| compound | space group | system | measured | functional | remark | result |
|---|---|---|---|---|---|---|
| Hg4 Mg1 Se1 Te4 | Imm2, #44 | (100)-oriented surface, slab thickness = 6.8 Å | - | MGGAC | - | calculated direct band gap 1.565 eV |
| silver manganese chromium sulfide (Ag2MnCr2S6) | C2/m, #12 | (010)-oriented surface, slab thickness = 10.2 Å | - | DFT-PBEsol | - | magnetic moment 0.82 μ_B/atom |
| Cs2AgCoI5Cl | Cm | - | - | DFT-r2SCAN | - | enthalpy of mixing ΔH_mix from the P-3m1 end members Cs2AgCoCl6 and Cs2AgCoI6 4.892 meV atom⁻¹ |
| titanium indium nitride (Ti2InN) | R-3m, #166 | substitutional Sn on the In site (Sn_In), on 1 of 7 sublattice sites | - | r2SCAN+SOC | - | mean density of states in a window of roughly ±0.4 eV centred on EF 0.578 states/eV per atom |
| intermetallic Zr2Rh2Au | P4/mbm, #127 | substitutional Mo on the Zr site (Mo_Zr), on 1 of 12 sublattice sites | - | DFT-PBEsol | - | mean density of states in a window of roughly ±0.4 eV centred on EF 0.707 states/eV per atom |
| Br1 Cl5 H1 Os1 | Cm, #8 | - | - | DFT (LDA) | - | calculated band gap Eg 0.00 eV |
| CdAl2S3Se | P1 | neutral S-on-Se antisite, 35-atom cell | - | DFT-r2SCAN | - | average outward breathing displacement of the defect's nearest neighbours -0.055 angstrom; maximum host-atom displacement Δr_max 0.069 angstrom |
| manganese cobalt oxide (Mn2CoO6) | P-31m, #162 | - | - | r2SCAN+D3(BJ) | - | maximum site-projected spin moment 2.683 μ_B |
| intermetallic BaCuSn | C2/m, #12 | (110)-oriented surface, slab thickness = 8.3 Å | - | DFT-PBEsol | - | mean nearest-neighbor separation 2.735 angstrom; z_max − z_min of the slab's atomic positions 7.114 angstrom; shortest nearest-neighbor distance 2.468 angstrom |
| intermetallic Sc3Ga | Pm-3m, #221 | - | - | DFT-r2SCAN | - | ΔEf -0.34 eV atom⁻¹ |
| hafnium titanium vanadium nitride (Hf2Ti3VN6) | Pm, #6 | substitutional O on the N site (O_N) (next to 2 Hf, 2 Ti and 2 V), on 1 of 12 sublattice sites | - | DFT-PBEsol | doubtful | degree of spin polarisation around EF 1.71 % |
| titanium niobium tantalum carbide (TiNb4TaC6) | P1, #1 | neutral vacant C site (Va_C) (next to 4 Nb and 2 Ta), 36-atom supercell, referenced to the pure elements | - | DFT-PBEsol | - | defect formation enthalpy ΔHf 0.20 eV |
| Cd4 Hg1 S3 Te2 | Cm, #8 | substitutional Sb on the Te site (Sb_Te) (site 1 of 2), on 1 of 6 sublattice sites | - | r2SCAN0 | doubtful | M_tot per cell 0.000 μ_B; maximum site-projected spin moment 0.000 μ_B |
| Y3Pd2Zn | P-3m1 | (10-10) surface, 8.5 Å film | - | AM05 | - | calculated band gap Eg 0.00 eV |
| magnesium tin oxide (MgSn3O4) | - | neutral vacant Mg site (Va_Mg) in a sheet, 32-atom supercell, referenced to the pure elements | - | DFT (LDA) | doubtful: it includes the strain energy of another functional's geometry | defect formation enthalpy ΔHf 5.23 eV |
| tin germanide (SnGe5) | P2_1/m, #11 | (010)-oriented surface, hydrogen-terminated film, 8.2 Å thick | - | PET-OMAD-S (machine-learned potential) | - | E_surf with the bulk solid and H2 molecules as reference states 0.333 J m⁻² |
| chalcopyrite silver aluminum telluride | - | substitutional Cr on the Ag site (Cr_Ag), on 1 of 8 sublattice sites | - | DFT-HSE06 | - | cell length a 6.386 angstrom; c lattice constant 12.08 angstrom; ⟨d⟩ from the doped site to its 4 NNs 2.792 angstrom; relative change in volume per atom -0.091 % |
| barium hafnium nitride (BaHfN2) | P4/nmm, #129 | - | band gap 2.17 eV (polycrystal, optical absorption edge) | RS-DDH | - | calculated largest gap near EF 2.366 eV; calculated E_LUMO − E_HOMO 2.366 eV |
| intermetallic LaRuSn | C2/m, #12 | neutral vacant La site (Va_La), 36-atom supercell, referenced to the pure elements | - | DFT-r2SCAN | - | defect formation enthalpy ΔHf 4.44 eV |
| intermetallic TiTaW2 | Imm2, #44 | (010)-oriented surface, slab thickness = 9.0 Å | - | PET-OMat-S (machine-learned potential) | - | γ_surf 2.51 J m⁻² |
| Ca2 Pb4 S2 Se3 Te1 | Pmm2, #25 | - | - | r2SCAN-L | doubtful: it includes the strain energy of another functional's geometry | enthalpy of mixing ΔH_mix from the Pmmm end members Ca2Pb4Te3Se3 and Ca2Pb4Se3S3 1.306 meV atom⁻¹ |
| indium bismuth selenide (InBiSe2) | R3m, #160 | (11-20)-oriented surface, slab thickness = 4.2 Å | - | optB86b-vdW | doubtful: it includes the strain energy of another functional's geometry | γ_surf 0.39 J m⁻² |
| intermetallic RbNaTlBi | R3m, #160 | (11-20)-oriented surface, slab thickness = 7.9 Å | - | DFT-HSE06 | - | calculated direct band gap 0.748 eV |
| TaW2Sn | Ama2 | - | - | MACE-MPA-0 (machine-learned potential) | - | polycrystalline shear wave velocity 2.327 km s⁻¹; elastic Debye temperature θD 301.9 K |